Simulation summary

* orthorhombic CdO2Zn (Pmc21), +1.5% biaxial strain in the (010) plane: DFT (PBEsol) (remark: without LO-TO splitting) maximum zone-center phonon frequency (no LO-TO splitting) 515 cm-1
* rock salt scandium mononitride, +3.38% shear strain between [110] and [001]: DFT-LDA (remark: without LO-TO splitting) maximum zone-center phonon frequency (no LO-TO splitting) 323 cm-1 [experiment: ScN (Fm-3m): highest zone-centre phonon 340.7 cm⁻¹ (film, spectroscopic ellipsometry)]
* tetragonal CGeSn2 (P-4m2), at 6 GPa: DFT-LDA (remark: without LO-TO splitting) maximum zone-center phonon frequency (no LO-TO splitting) 527 cm-1
* galena (lead sulphide) (Fm-3m), at 6 GPa: rSCAN (remark: without LO-TO splitting) maximum zone-center phonon frequency (no LO-TO splitting) 121 cm-1 [experiment: PbS (Fm-3m) at ambient pressure: highest zone-centre phonon 65 cm⁻¹ (at 300 K)]
* trigonal Al2NP (P3m1): DFT-LDA (remark: without LO-TO splitting) maximum zone-center phonon frequency (no LO-TO splitting) 650 cm-1
* Pb2HfTiO6 (Pmm2): MACE-MPA-0 (machine-learned potential) (remark: without LO-TO splitting) maximum zone-center phonon frequency (no LO-TO splitting) 690 cm-1
* rhombohedral AlGa5N6 (R3): PET-OMat-S (machine-learned potential) (remark: without LO-TO splitting) maximum zone-center phonon frequency (no LO-TO splitting) 671 cm-1
* rhombohedral CNNb2 (R-3m), +1.6% uniaxial strain along [0001]: DFT (PBE) (remark: without LO-TO splitting) maximum zone-center phonon frequency (no LO-TO splitting) 669 cm-1
* tetragonal GaLiP2Sr (I-4m2), +2% uniaxial strain along [110], other dimensions held: DFT (PBEsol) (remark: without LO-TO splitting) maximum zone-center phonon frequency (no LO-TO splitting) 439 cm-1
* tetragonal AsNaZn (P4/nmm), +1.5% biaxial strain in the (001) plane: DFT-LDA (remark: without LO-TO splitting) maximum zone-center phonon frequency (no LO-TO splitting) 242 cm-1
* Ta2O5 (Pmmn): DFT (PBEsol) (remark: without LO-TO splitting) maximum zone-center phonon frequency (no LO-TO splitting) 996 cm-1
* trigonal tellurium, +1.6% uniaxial strain along [11-20], other dimensions held: PET-OMAD-S+D3(BJ) (machine-learned potential) (remark: doubtful: it relaxed to a cell whose proportions differ from the given one's by over 8%; without LO-TO splitting) maximum zone-center phonon frequency (no LO-TO splitting) 101 cm-1 [experiment: unstrained Te (P3121): highest zone-centre phonon 141.2 cm⁻¹ (powder, Raman)]
* orthorhombic AgAl (Pmmn), -1.2% biaxial strain in the (010) plane: DFT (PBE) (remark: without LO-TO splitting) maximum zone-center phonon frequency (no LO-TO splitting) 287 cm-1
* cubic CaF2 (calcium fluoride) (Fm-3m), +0.75% uniaxial strain along [110]: DFT (PBE) (remark: without LO-TO splitting) maximum zone-center phonon frequency (no LO-TO splitting) 312 cm-1 [experiment: unstrained CaF2 (fluorite, Fm-3m): highest zone-centre phonon 320 cm⁻¹ (Raman spectroscopy)]
* LiInSn2O6 (R3): SevenNet-0 (machine-learned potential) (remark: without LO-TO splitting) maximum zone-center phonon frequency (no LO-TO splitting) 596 cm-1
* cubic Laves phase LaNi2: MACE-MPA-0 (machine-learned potential) (remark: without LO-TO splitting) maximum zone-center phonon frequency (no LO-TO splitting) 193 cm-1
* ZrW2TaSi8 (C222): PET-OMat-S (machine-learned potential) (remark: without LO-TO splitting) maximum zone-center phonon frequency (no LO-TO splitting) 445 cm-1
* Ce3Ga (Pm-3m), at 2 GPa: DFT-LDA (remark: without LO-TO splitting) maximum zone-center phonon frequency (no LO-TO splitting) 154 cm-1
* tetragonal FeS (ferrous sulfide) (P4/nmm): PBE+D3(BJ) (remark: without LO-TO splitting) maximum zone-center phonon frequency (no LO-TO splitting) 419 cm-1
* rhombohedral CrNaSe2 (R-3m): DFT-LDA (remark: without LO-TO splitting) maximum zone-center phonon frequency (no LO-TO splitting) 272 cm-1
* InScSTe2, sheet: PET-OMat-S (machine-learned potential) (remark: without LO-TO splitting) maximum zone-center phonon frequency (no LO-TO splitting) 266 cm-1
* orthorhombic CuOPbS (Pmmm): DFT (PBEsol) (remark: without LO-TO splitting) maximum zone-center phonon frequency (no LO-TO splitting) 411 cm-1
* AgCs2I6In double perovskite: PET-OMAD-S (machine-learned potential) (remark: without LO-TO splitting) maximum zone-center phonon frequency (no LO-TO splitting) 132 cm-1
* GaSc3AlN5 (R3m): MACE-MPA-0 (machine-learned potential) (remark: without LO-TO splitting) maximum zone-center phonon frequency (no LO-TO splitting) 662 cm-1